First-principles data

Formula & Symmetry & Case & measured & Functional & Remark & Result \\
\hline
HfSnO₄ & C2/c, No. 15 & - & - & PBEsol & without LO-TO splitting & ω_max(Γ) 716 cm⁻¹ \\
Cd₃IrAu₂ & P4/mmm, No. 123 & - & - & HSE06 & - & volume per atom 18.0 Å3/atom \\
ZrCr₂ & Fd3̄m, No. 227 & using the NbCr₂ cell parameters & - & r²SCAN & - & ⟨dNN⟩ 2.579 Å; mean distance between the zirconium site and the 16 closest atoms 2.891 Å \\
Pb₂HgSTe₂ & P3̄m1, No. 164 & - & - & LDA & - & near-Fermi-level density of states (DOS, window half-width ≈ 0.2 eV) 0.169 states/eV per atom \\
CaSnS₂ & P4/mmm, No. 123 & (001) biaxial strain, ε = -3% & - & PBEsol & - & E_strain 23.64 meV per atom; direction-averaged in-plane stress σip (positive for tension) -5.798 GPa \\
LaPt4Zn2 & I4/mmm & on the lattice of LaNi4Zn2 & - & PBEsol & - & near-Fermi-level density of states (DOS, window half-width ≈ 0.2 eV) 0.448 states/eV per atom \\
CaZn5Te6 & P3m1 & - & - & PBEsol & - & volume per atom 29.9 Å3/atom \\
La₃AlO & Pm3̄m, No. 221 & +2.25% shear deformation between [110] and [001] & - & PBEsol & - & λ 0.309; mean free path le of conduction electrons at 300 K 8.150 nm \\
Ba2AlAsO6 & Fm-3m & - & - & DD-r2SCANH & - & calculated Eg (direct) 3.060 eV \\
PbMnBr₂I₂ & C2/m, No. 12 & - & - & PBEsol+DMFT & - & largest lasting magnetic moment of any d shell in the paramagnetic regime 4.877 μ_B; max. instantaneous d moment 4.889 μ_B \\
RbKS & P4₂/mmc, No. 131 & - & - & MS-B86bl & - & hole effective mass (harmonic mean over directions) 3.140 m0 \\
CsAgAsCl₆ & C2, No. 5 & ε_[001] = +1%, uniaxial & - & r²SCAN & - & a-axis lattice constant 7.059 Å; length of lattice vector b 11.41 Å; c 7.612 Å; D_calc 2.868 g/cm^3; ⟨dNN⟩ 2.517 Å; minimum first-shell distance around Ag 2.450 Å \\
ordered Ga₀.₄Al₀.₆Sb & Cm, No. 8 & - & - & HSE06 & - & calculated Eg (direct) 1.572 eV \\
Ta₃Pt₄ & I4/mmm, No. 139 & - & - & LAK & doubtful: it includes the strain energy of another functional's geometry & E_form -0.76 eV atom⁻¹ \\
Cs₂PdF₆ & P3̄m1, No. 164 & pressurized to 20 GPa & Cs2PdF6 (Fm-3m) at ambient pressure: volume = 20.25 Å³/atom (diffraction) & r²SCAN & - & volume per atom 13.6 Å3/atom \\
BaTeBr & Immm & - & - & PBEsol & without LO-TO splitting & ω_max(Γ) 173 cm⁻¹ \\